First-principles data

Calculations on the (100) surface of PdAu4In (C2/m) (4.3 Å film) with HSE06 yield a calculated band gap of 0.00 eV.

With HSE06, we obtain for Mg5Rh6Cu(001) (Immm, #71) (19.4 Å slab) a calculated band gap of 0.00 eV.

Calculations on Nb8Au(110) (I4/mmm, #139) (13.7 Å slab) with LDA yield a calculated band gap of 0.00 eV.

With GW (G₀W₀@r2SCAN), we obtain for ordered AlSb0.25P0.75 (P-43m, #215) a calculated band gap of 1.46 eV.

With HSEsol, we obtain for MgHfO3(10-11) (R-3, #148) (13.1 Å slab) a calculated band gap of 5.20 eV.

With HSE06, we obtain for InS (I4/mcm, #140) a calculated band gap of 0.74 eV. When InS (orthorhombic, Pnnm) is measured, the band gap is 2.11 eV (single crystal, 10 K, optical absorption).

Calculations on a sheet of alpha-MgCl2 (R-3m) (2 layers) with HSE06+D3 yield a calculated band gap of 7.35 eV. As measured, bulk MgCl2 (R-3m) has a band gap of 9.2 eV.

With HSE06, we obtain for ordered Hf0.5Zr1.5N2O (Amm2, #38) a calculated band gap of 2.77 eV.

Calculations on MgTe (Pmmn) with SCAN+rVV10 yield a calculated band gap of 2.87 eV. In experiments on MgTe (zincblende, F-43m), the band gap is 3.4 eV (direct, low temperature).

With r2SCAN+rVV10, we obtain for HfNiSi(10-11) (R-3m, #166) (3.5 Å slab) a calculated band gap of 0.00 eV.

Calculations on Mg5La2Y(110) (I4/mmm, #139) (5.2 Å slab) with HSE06 yield a calculated band gap of 0.00 eV.

With r2SCAN+rVV10, we obtain for KFeCl4(001) (P2_1/c, #14) (9.7 Å slab) a calculated band gap of 2.07 eV.

Calculations on a slab cut parallel to the (11-20) plane of CaLa2P (roughly 8 angstroms thick, using the ordered phase's crystallographic axes, outermost calcium atoms replaced by barium) with HSE12s+SOC yield a calculated band gap of 0.00 eV.

Calculations on K2AsPH2 (P1, #1) with r2SCAN50 yield a calculated band gap of 4.64 eV.

Calculations on ordered MgSn0.5Si0.5P2(100) (I-4, #82) (11.6 Å slab) with HSE06 yield a calculated band gap of 1.62 eV.

Calculations on a sheet of NiTeS (P3m1) (2 layers) with HSE06+D3(BJ) yield a calculated band gap of 0.00 eV.